optB88-vdW predicts that polydymite (trinickel tetrasulfide) (uniaxial [111] strain of +3%, laterally clamped) has a density of states within about 0.4 eV of the Fermi level of 0.633 states/eV per atom.
r2SCAN predicts that an atomically thin sheet of MgP2SnS6 (in-plane strain: -1.6%, biaxial) has an ionization potential of 5.74 eV.
PBEsol gives KCu4O3 (potassium copper oxide) (P4/mmm) (remark: doubtful) a formation energy of -0.42 eV/atom.
revTPSS predicts that intermetallic InSn (P6_3/mmc) has a calculated band gap of 0.00 eV. In experiments on InSn (phase not stated), the band gap is 0 eV (a metal, no gap).
PBE gives Nb4CN3 (C2/m) (P-3m1 order) a density of 8.155 g/cm³ and a mean distance to the nearest neighbour of 2.201 Å.
r2SCAN predicts that V2GeO4F2 (Pnma) ((100) in-plane biaxial strain of +2%) has a volume of 11.6 Å³/atom. When unstrained V2GeO4F2 (Pnma) is measured, the volume is 11.33 Å³/atom (diffraction).
LDA gives SnHg2Se2Te (P3m1) a calculated band gap of 0.00 eV.
MACE-MPA-0+D3(BJ) (machine-learned potential) predicts that MgZn2O3 (magnesium zinc oxide) (P3m1) ((10-10) in-plane biaxial strain of -1.5%) has an energy relative to the unstrained cell of 2.916 meV/atom and a mean in-plane stress, positive in tension of -2.561 GPa.
SevenNet-0 (machine-learned potential) gives HfMoN2 (hafnium molybdenum nitride) (P-3m1) a formation energy of -0.96 eV/atom.
PBE predicts that La2YLuO6 (lanthanum yttrium lutetium oxide) (Pm) (ε_[010] = -2.4%, uniaxial) has a volume of 15.0 Å³/atom.
PBEsol gives K3Ta2NbO9 (potassium tantalum niobium oxide) (P4/mmm) (under biaxial strain of +2% in the (110) plane, other dimensions fixed) a mean distance to the nearest neighbour of 2.178 Å, a shortest distance from O to its first shell of neighbours of 2.014 Å and a longest distance from O to its first shell of neighbours of 2.036 Å.
PBE gives RuNiSi2 (ruthenium nickel silicide) (P2_1) ((001) in-plane biaxial strain of +2%) a calculated band gap of 0.00 eV.
Stillinger-Weber (force field) predicts that wurtzite zinc telluride (P6_3mc) has a volume of 28.4 Å³/atom. In the lab, it shows a volume of 27.59 Å³/atom (diffraction).
PBEsol predicts that orthorhombic barium titanate ((001) in-plane biaxial strain of -2.4%) has a lattice constant a of 3.860 Å, a lattice constant b of 5.519 Å, a lattice constant c of 5.753 Å, a density of 6.320 g/cm³, a mean distance to the nearest neighbour of 2.059 Å and a shortest distance from Ba to its first shell of neighbours of 2.739 Å. Measurements on BaTiO3 (Amm2) find a = 3.99, b = 5.669, c = 5.682 Å (diffraction, on the paper's own axes). Measurements on unstrained BaTiO3 (P4mm) find a density of 5.9 g/cm³ (single crystal, given as specific gravity).
PBE gives CdHgZnS3 (P3m1) (-1% biaxial strain in the (0001) plane) a strain normal to the (0001) plane of 0.752 %.
SevenNet-0 (machine-learned potential) predicts that intermetallic Ti3Mn (Pm-3m) has a formation energy of -0.05 eV/atom.